{"compound": "CuAlTe2", "space_group": "I-42d", "system": "temperature: 900, bands: hse06, carriers: electrons, doping: 19", "method": "r²SCAN's bands fitted to HSE06's (with spin-orbit coupling)", "HSE06+SOC band gap of the bands used [eV]": 2.02}
{"compound": "(150) C49-titanium disilicide surface", "measured": "TiSi2 (Fddd): work function 4 eV", "method": "DFT-r2SCAN", "work function Φ [eV]": 4.46}
{"compound": "(112̄) Ca₄O₂₀Si₄SnTi₃ surface", "space_group": "P1̄", "method": "DFT-r2SCAN", "surface energy per unit area [J m⁻²]": 0.80}
{"compound": "lead(II) formate", "space_group": "P2₁2₁2₁", "measured": "volume 11.78 Å³/atom (297 K, diffraction)", "method": "r²SCAN+rVV10", "atomic volume [A^3/atom]": 11.4}
{"compound": "froodite (Bi₂Pd)", "method": "G0W0@r²SCAN", "G0W0 electron lifetime at 2 eV [fs]": 9.5, "G₀W₀ IMFP for 2 eV electrons [nm]": 6.2, "G₀W₀ IMFP for 5 eV electrons [nm]": 1.6, "quasihole lifetime at 2 eV from one-shot GW [fs]": 12.0, "hole λ_inel (2 eV, G₀W₀) [nm]": 4.0}
{"compound": "Ca₅Ga₂As₆ (calcium gallium arsenide)", "space_group": "Pbam", "method": "r²SCAN with independent particles and HSE06's gap, where absorption reaches 1 per μm", "remark": "0.62 eV above the gap", "E(α = 1 μm⁻¹) [eV]": 1.33}
{"compound": "Ba₃SnO₅ (barium tin oxide)", "space_group": "I4/mcm", "method": "DFT-r2SCAN", "formation energy from the elements [eV atom⁻¹]": -2.53}
{"compound": "Sc3Se4", "space_group": "R3m", "method": "vdW-DF-cx", "formation energy from the elements [eV atom⁻¹]": -1.70}